{"formula": "In2GeSiO7", "sg": "Cm", "xc": "DFT (LDA)", "remark": "doubtful: it includes the strain energy of another functional's geometry", "formation energy [eV per atom]": -2.20}
{"formula": "Sc6Se2Te7", "sg": "C2/m", "xc": "rSCAN", "hole mass (harmonic mean over directions) [m_e]": 0.306}
{"formula": "CdCoBr4", "case": "two-dimensional crystal", "xc": "DFT-PBEsol", "theoretical band gap [eV]": 0.25}
{"formula": "CdCoO2", "sg": "Pmmm", "case": "on the lattice of CdMnO2", "xc": "DFT-PBE", "net magnetic moment [μB per atom]": 0.00}
{"formula": "hexagonal Ta2WN3", "sg": "P-6, no. 174", "case": "-0.75% uniaxial strain along [0001]", "xc": "PET-OMAD-S (machine-learned potential)", "energy relative to the unstrained cell [meV/atom]": 1.129, "uniaxial stress, positive in tension [GPa]": -4.239}
{"formula": "RuNbO4", "sg": "I-4m2", "xc": "DFT-PBE", "density of states within about 0.2 eV of the Fermi level [states/eV per atom]": 0.548}
{"formula": "monoclinic In2GaAl3N6", "sg": "Cm, no. 8", "case": "-1.6% uniaxial strain along [010]", "xc": "MACE-MPA-0 (machine-learned potential)", "volume [Å³ per atom]": 12.3}
{"formula": "cubic Ag2LiScCl6", "sg": "Fm-3m, no. 225", "xc": "DFT (LDA)", "mean electron effective mass [electron masses]": 0.30}
{"formula": "triclinic HgV2P4O14", "sg": "P-1, no. 2", "xc": "SevenNet-l3i5 (machine-learned potential)", "volume [Å³ per atom]": 13.1, "lab value": "volume = 12.29 Å³/atom (diffraction)"}
{"formula": "ReWS2Se2", "sg": "P3m1", "case": "at 1.5 GPa", "xc": "rVV10", "density of states within about 0.2 eV of the Fermi level [states/eV per atom]": 0.453}
{"formula": "Ag2SnPbI6", "sg": "P4/m", "xc": "DFT-PBE", "volume [Å³ per atom]": 43.7}
{"formula": "tetragonal CaHfNi2C2", "sg": "P-4m2, no. 115", "case": "-2% biaxial strain in the (001) plane", "xc": "PET-OMat-S (machine-learned potential)", "energy relative to the unstrained cell [meV/atom]": 13.06, "mean in-plane stress, positive in tension [GPa]": -7.354}